First-principles data

formula; space group; system; lab value; theory; remark; volume [Å³ per atom]
NbW2Se6; Cm; -; -; GFN1-xTB (tight binding); -; 18
In2Al3N3P2; R3m, #160; +3% uniaxial strain along [0001]; -; DFT (PBEsol); -; 16
TiPtSe4; P2/m; at 1.5 GPa; -; rev-vdW-DF2; -; 21
TaTi2Si2C5; P3m1, #156; -; -; DFT (PBEsol); -; 12
Ge3AsO4F3; R3, #146; at 4 GPa; -; DFT (PBEsol); -; 14
RuCo2Ni2Si10; R3m, #160; at 3 GPa; -; HSE06 hybrid DFT; -; 13
carbon dioxide-III; -; at 6 GPa; CO2 (Pa-3) at ambient pressure: volume = 14.82 Å³/atom (150 K, diffraction); MACE-MPA-0+D3(BJ) (machine-learned potential); -; 12
Mn13Co2; C2/m; at 2.5 GPa; -; r2SCAN meta-GGA; doubtful: the cell isn't fully relaxed; 13
CoAu5In2Bi2; P3m1; at 2 GPa; -; DFT (PBEsol); -; 21
CaMg3La2Pt4; C222, #21; -; -; DFT (PBEsol); -; 22
KAuPSe3; C2/m, #12; +2.4% uniaxial strain along [100]; -; r2SCAN meta-GGA; -; 28
Hf3TaBi2As2; P3m1, #156; -; -; optB88-vdW; -; 23
Ni3GeSe4; Fmm2, #42; -; -; DFT (PBEsol); -; 19
ZrTi5S8; Cmmm; -; -; r2SCAN meta-GGA; -; 17
CdCoO2; P4/nmm, #129; -; -; DFT-LDA; not the ground state; 11
Co2PdGeSi2; P4/mmm, #123; at 6 GPa; -; PET-OMat-S (machine-learned potential); doubtful: it relaxed to a cell whose proportions differ from the given one's by over 8%; 12
WPt3; P4/mmm, #123; -; -; MACE-MPA-0 (machine-learned potential); -; 16
Ta2CN; P-3m1, #164; -; -; r2SCAN meta-GGA; -; 11
Co3Ag2Cu2; Cm; -; -; MACE-MPA-0 (machine-learned potential); -; 13
cubic titanium disulfide; -; -0.8% uniaxial strain along [001]; unstrained TiS2 (C2/m): volume = 39.12 Å³/atom (diffraction); r2SCAN meta-GGA; -; 20
C4H3N3; Pc, #7; -; volume = 10.74 Å³/atom (158 K, diffraction); HSE06+D3(BJ); -; 11
CdNi2Br6; P-31m, #162; -; -; rVV10; -; 26
Li8Ag; I4/mmm, #139; -; -; r2SCAN meta-GGA; -; 18
B2 PtTi; Pm-3m; at 16 GPa; PtTi (Pm-3m) at ambient pressure: volume = 16.26 Å³/atom (diffraction); HSE06 hybrid DFT; -; 15